Calculated properties

When Tl2SiF6 in Fm-3m is calculated with r2SCAN+rVV10, the calculated energy band gap is 5.25 eV. When cubic perovskite NiCaH3 is calculated with r²SCAN, the formation energy per atom is -0.52 eV atom⁻¹. We ran PBEsol, quasi-harmonic to first order on Ga2Nb5ScSi2 in Amm2 and found that its PBEsol coefficient of linear thermal expansion (CLTE) at 300 K, averaged over the three axes is 7.2 ppm/K, its PBEsol mean coefficient of linear thermal expansion (CLTE) between 300 and 1000 K is 7.8 ppm/K, its average Grüneisen parameter at 300 K (PBEsol) is 1.57 and its PBEsol temperature derivative of pressure at constant volume at 300 K is 3.62 MPa/K. When IrSn4 in P3121 is calculated with PBEsol, at 300 K with vibrations, the vibrationally corrected PBEsol equilibrium volume at 300 K is 23.12 Å³/atom. As measured, IrSn4 (I41/acd) has a volume of 22.66 Å³/atom (diffraction). When Li10Ti2Si3O15 in Cmc21 is calculated with r²SCAN, the formation energy per atom is -2.75 eV atom⁻¹. We ran r2SCAN+rVV10 on Tl3(BH4)Br2 in Imm2 and found that its ρ_calc is 5.98 g/cc, its E_compound − E_competing phases is 21 meV/atom and its atomization energy per atom is 2.98 eV atom⁻¹. When Ac4GdS5 in I4/m is calculated with time-dependent LDA, the energy of the dominant peak in the electron energy-loss spectrum from time-dependent DFT is 25.4 eV. When MgPbAgF7 in Imma is calculated with r²SCAN, the total magnetic moment per atom is 0.00 μB/atom. When Sn4Sc in Cmcm is calculated with GGA-PBEsol, the formation energy per atom is -0.30 eV atom⁻¹. When SnCsICl2 in P4/mbm is calculated with r2SCAN+rVV10, the highest hole effective mass in any crystal direction is 0.22 m₀, the VB1–VB2 splitting at the VBM is 1.54 eV, the smallest vertical gap to the next band up among states near the conduction band edge is 0.55 eV, the minimum VB1–VB2 splitting over states near the VBM is 1.42 eV, the energy of the lowest opposite-spin conduction state above the conduction band minimum is 0.00 eV and the energy separation between the VBM and the opposite-spin valence band edge is 0.00 eV. When BiLuO3 in R3c is calculated with r2SCAN+D4, the formation energy per atom is -2.58 eV atom⁻¹. When PtFeLa2O6 in C2/m is calculated with r²SCAN, the total magnetic moment per atom is 0.40 μB/atom.